DFT results

ZnV2O6 (Amm2), at 8 GPa
functional: DFT (r2SCAN)
volume: 13.4 Å³ per atom
measured: ZnV2O6 (C2) at ambient pressure: volume 11.07 Å³/atom (diffraction)

CaZn2Al2Se6 (P1)
functional: DD-r2SCANH
calculated smallest direct gap: 3.508 eV

ordered ZnS0.25Se0.75 (Cm)
functional: DFT-PBEsol
remark: without LO-TO splitting
top optical phonon: 302 cm⁻¹

L10 AgPd, 1 + 1 superlattice
functional: AM05
density of states within about 0.4 eV of the Fermi level: 0.579 states/eV per atom
Drude plasma energy (mean over directions): 6.872 eV
Drude plasma energy (in the basal plane): 7.064 eV
Drude plasma energy (along c): 6.471 eV
resistivity times mean free path, ρλ (mean over directions): 9.265 10⁻¹⁶ Ω m²
resistivity times mean free path, ρλ (in the basal plane): 8.384 10⁻¹⁶ Ω m²

ZnTe (F-43m), +2.4% uniaxial strain along [001], other dimensions held
functional: DFT (r2SCAN)
mean distance to the nearest neighbour: 2.668 Å
shortest distance from Te to its first shell of neighbours: 2.668 Å
longest distance from Te to its first shell of neighbours: 2.668 Å

AlB4N4P (R3m), +2.4% shear strain between [11-20] and [1-100]
functional: DFT-PBEsol
density of states within about 0.2 eV of the Fermi level: 0.050 states/eV per atom
energy relative to the unstrained cell: 2.217 meV/atom
shear stress: 4.058 GPa

Pb2AlNbO6 (Fm-3m)
functional: DFT-PBEsol
mean electronic relative permittivity: 6.873
long-wavelength refractive index (mean over directions): 2.622
birefringence (extraordinary less ordinary index): 0.000

SrCa2O3 (P-3m1), at 4 GPa
functional: rigid-ion Morse (force field)
volume: 14.1 Å³ per atom

TlCl2Br (Cm), at 4.5 GPa
functional: r2SCAN+D3(BJ)
calculated smallest direct gap: 1.956 eV

NaZnCl3 (R-3)
functional: DFT (r2SCAN)
remark: doubtful
hole mass (harmonic mean over directions): 1.711 m_e

Ga3AsSb2 (P-3m1)
functional: DFT-PBEsol
bulk modulus: 68 GPa

K5H4F (R-3m), +3.6% shear strain between [0001] and [11-20]
functional: SevenNet-0 (machine-learned potential)
remark: without LO-TO splitting
top optical phonon: 692 cm⁻¹

6H-SiC (P63mc), +2.4% biaxial strain in the (0001) plane
functional: evGW0@PBEsol
calculated smallest direct gap: 4.117 eV
measured: unstrained SiC (cubic, F-43m): smallest direct gap 6.0 eV (300 K)

ScZrSnN (P63mc)
functional: MACE-MPA-0 (machine-learned potential)
bulk modulus: 135 GPa

SrMoF6 (P312), -0.8% biaxial strain in the (11-20) plane
functional: AM05
volume: 16.4 Å³ per atom

KLiZnSe2 (I-4m2)
functional: DFT (r2SCAN)
energy of formation: -1.25 eV per atom